Calculated properties

HSE06@PBE gives beta-Si3N4 in P63/m (-1% biaxial strain in the (0001) plane) a calculated direct band gap of 5.944 eV. Experimentally, unstrained Si3N4 (Fd-3m) has a band gap of 5.05 eV.